Compound	Space group	Case	Functional	Remark	Result	expt.
Cu2ClBr	P3m1	-	vdW-DF-C09	-	enthalpy of formation -0.4 eV atom⁻¹	-
Mg3SiSe	P3m1	-	MACE-MPA-0 (machine-learned potential)	-	enthalpy of formation -0.3 eV atom⁻¹	-
BaRh2B2	I4/mmm	-	DFT (PBE)	-	V/N 18 Å3/atom	volume = 17.24 Å³/atom (diffraction)
SnGeSi	P3m1	+2.4% uniaxial strain along [0001]	optB88-vdW	-	mean density of states in a window of roughly ±0.2 eV centred on EF 0.066 states/eV per atom; total energy per atom referenced to zero strain 5.043 meV/atom; uniaxial stress σ (positive in tension) 2.484 GPa	-
CaCu5-type YCu5	P6/mmm	-1.5% equibiaxial strain in (0001)	r2SCAN meta-GGA	-	V/N 14 Å3/atom	unstrained YCu5 (P6/mmm): volume = 14.76 Å³/atom (diffraction)
ordered Cd0.5Zn0.5S	P3m1	+1% [0001] uniaxial strain	DFT (PBEsol)	-	electron effective mass 0.14 mₑ	-
ScGaO3	Cm	-2.4% biaxial strain in the (010) plane	DFT-LDA	-	electron effective mass 0.42 mₑ	-
ZrSn3S8	R-3m	-	HSE03	-	calculated E_gap 1.3 eV	-
ordered W0.25Mo0.75Se2	Pmm2	-	DFT-LDA	-	calculated smallest direct gap 1.084 eV	-
CrTeO6	P4mm	-	DFT (PBEsol)	-	V/N 13 Å3/atom	-
ordered MoS1.5Te0.5	-	two-dimensional (2D) nanosheet, under an in-plane biaxial strain of +3%	Stillinger-Weber (force field)	-	total energy per atom referenced to zero strain 17.93 meV/atom; avg. in-plane σ2D (tension > 0) 2.935 N/m	-
As2Se5 (arsenic pentaselenide)	Fdd2	-	MS2	doubtful: it includes the strain energy of another functional's geometry	enthalpy of formation 0.0 eV atom⁻¹	-